With PET-OMat-S (machine-learned potential), we obtain for Pd₃Co₅ (C2/m) (remark: without LO-TO splitting) a highest zone-center phonon of 264 cm⁻¹.
Calculations on AgSrSeH (P4/nmm) with GGA-PBE (remark: without LO-TO splitting) yield a highest zone-center phonon of 844 cm⁻¹.
With GGA-PBEsol, we obtain for yttrium antimonide (YSb) (Fm3̄m) (on the lattice of YAs) (remark: without LO-TO splitting) a highest zone-center phonon of 232 cm⁻¹.
With GGA-PBEsol, we obtain for Cd₅S₂Se₂Te (I4̄m2) (-3% uniaxial strain along [001]) (remark: without LO-TO splitting) a highest zone-center phonon of 269 cm⁻¹.
Calculations on LiGaSe2 (R3m) with PET-OMAD-S (machine-learned potential) (remark: without LO-TO splitting) yield a highest zone-center phonon of 432 cm⁻¹.
With GGA-PBEsol, we obtain for aluminum nitride (AlN) (+1.6% uniaxial strain along [11-20]) (remark: without LO-TO splitting) a highest zone-center phonon of 711 cm⁻¹. Experiment gives AlN (F-43m) a highest zone-centre phonon of 646 cm⁻¹ (film, infrared spectroscopic ellipsometry).
Calculations on SnHfO₄ (Cmmm) (+1.6% biaxial strain in the (010) plane) with GGA-PBEsol (remark: without LO-TO splitting) yield a highest zone-center phonon of 737 cm⁻¹.
With MACE-MPA-0+D3(BJ) (machine-learned potential), we obtain for α-copper indium diselenide (remark: without LO-TO splitting) a highest zone-center phonon of 214 cm⁻¹. Experimentally, CuInSe2 (I-42d) has a highest zone-centre phonon of 212 cm⁻¹ (unpolarised far-infrared reflectivity).
With GGA-PBEsol, we obtain for ZrSiO4 (Cmmm) (remark: without LO-TO splitting) a highest zone-center phonon of 834 cm⁻¹. Experimentally, ZrSiO4 (zircon, tetragonal, I41/amd) has a highest zone-centre phonon of 1008 cm⁻¹ (Raman spectroscopy).
With PET-OMat-S (machine-learned potential), we obtain for a sheet of NiCl2 (+1.2% biaxial strain in its plane) (remark: without LO-TO splitting) a highest zone-center phonon of 256 cm⁻¹.
Calculations on hcp tin (P6₃/mmc) (at 4.5 GPa) with GGA-PBE (remark: without LO-TO splitting) yield a highest zone-center phonon of 122 cm⁻¹. When Sn (β-Sn, I41/amd) at ambient pressure is measured, the highest zone-centre phonon is 132.5 cm⁻¹ (Γ5 mode, neutron scattering).
With SevenNet-0 (machine-learned potential), we obtain for Ni₂NBr (P6̄m2) (remark: without LO-TO splitting) a highest zone-center phonon of 351 cm⁻¹.
Calculations on PtSSe (P-6m2) with PBE+D3(BJ) (remark: without LO-TO splitting) yield a highest zone-center phonon of 294 cm⁻¹.
Calculations on SnCdSSe (Pmm2) with PET-OMAD-S (machine-learned potential) (remark: without LO-TO splitting) yield a highest zone-center phonon of 160 cm⁻¹.
Calculations on ScIn₅N₆ (P31m) with PET-MAD-S 1.6 (machine-learned potential) (remark: without LO-TO splitting) yield a highest zone-center phonon of 579 cm⁻¹.
Calculations on HgCdSeTe (Pmm2) with PBE+D3(BJ) (remark: without LO-TO splitting) yield a highest zone-center phonon of 173 cm⁻¹.